Calculated properties

Calculations on a neutral chlorine self-interstitial in Cl3 Rh1 Te6 in R-3c (40 atoms per supercell) with HSE06+D3(BJ) yield a calculated widest gap near the Fermi level of 1.524 eV and a calculated gap between filled and empty levels of 0.000 eV.

With DFT-HSE06, we obtain for a neutral germanium monovacancy (site 5 of 6) in Ge6 S3 Se1 Te2 in Pm (24 atoms per supercell) a calculated widest gap near the Fermi level of 0.722 eV and a calculated gap between filled and empty levels of 0.000 eV.

With GW (G₀W₀@r2SCAN), we obtain for As2 Fe1 O1 in Pmc2₁ (remark: doubtful: the step to a band edge, which was taken from another method's bands, may not hold here) a calculated widest gap near the Fermi level of 0.611 eV.

Calculations on a neutral strontium self-interstitial in Ca1 Mo1 N4 Sr2 in Pmn2₁ (32 atoms per supercell) with DFT-HSE06 yield a calculated widest gap near the Fermi level of 2.292 eV and a calculated gap between filled and empty levels of 0.959 eV.

With HSE06+D3(BJ), we obtain for Na substituting for As in β-As2Te3 in R-3m (1 in 14) a calculated widest gap near the Fermi level of 0.467 eV and a calculated gap between filled and empty levels of 0.000 eV. In the lab, undoped As2Te3 (C2/m) shows a band gap of 1.0 eV (298 K).

Calculations on Ga substituting for Nb in B-Nb2O5 in C2/c (1 in 8) with DFT-HSE06 yield a calculated widest gap near the Fermi level of 2.337 eV, a calculated gap between filled and empty levels of 2.337 eV, a net spin moment of the cell of 2 μB and a largest spin moment on one atom of 0.832 μB. Measurements on Nb2O5 (phase not stated) find a band gap of 3.4 eV (n-type).

With r2SCANh, we obtain for neutral interstitial oxygen in Ca1 Cd1 I4 in C2/m (36 atoms per supercell) a calculated widest gap near the Fermi level of 3.058 eV and a calculated gap between filled and empty levels of 3.058 eV.

Calculations on a neutral copper monovacancy in Cu2 S1 Se3 Si1 Zn1 in P1 (40 atoms per supercell) with DFT-HSE06 yield a calculated widest gap near the Fermi level of 1.884 eV and a calculated gap between filled and empty levels of 0.000 eV.

Calculations on substitutional antimony on the tellurium site in Ba1 F4 H2 O2 Te1 in Pmn2₁ (1/4 substitution) with DFT-r2SCAN yield a calculated widest gap near the Fermi level of 2.963 eV and a calculated gap between filled and empty levels of 1.171 eV. When undoped Ba1 F4 H2 O2 Te1 (Pmn21) is measured, the optical gap is 5.9 eV.

With DD-RSH-CAM, we obtain for ordered Cd₀.₂Zn₀.₈S in Cm a calculated widest gap near the Fermi level of 3.574 eV and a calculated gap between filled and empty levels of 3.574 eV. Experiment gives Cd0.2Zn0.8S (alloy, F-43m) a band gap of 3.25 eV (film, 190 nm, optical absorption).

With DFT-HSE06, we obtain for a neutral Na-on-Ru antisite in NaSr2RuO6 in P21/c (40-atom cell) a calculated widest gap near the Fermi level of 0.514 eV, a calculated gap between filled and empty levels of 0.514 eV, a net spin moment of the cell of 3 μB and a largest spin moment on one atom of 0.777 μB.

Calculations on substitutional selenium on the sulfur site in zinc-blende cadmium sulphide (1/16 substitution) with HSE06@PBE yield a calculated widest gap near the Fermi level of 2.053 eV and a calculated gap between filled and empty levels of 2.053 eV. In experiments on undoped CdS (cubic, F-43m), the band gap is 2.5 eV (direct).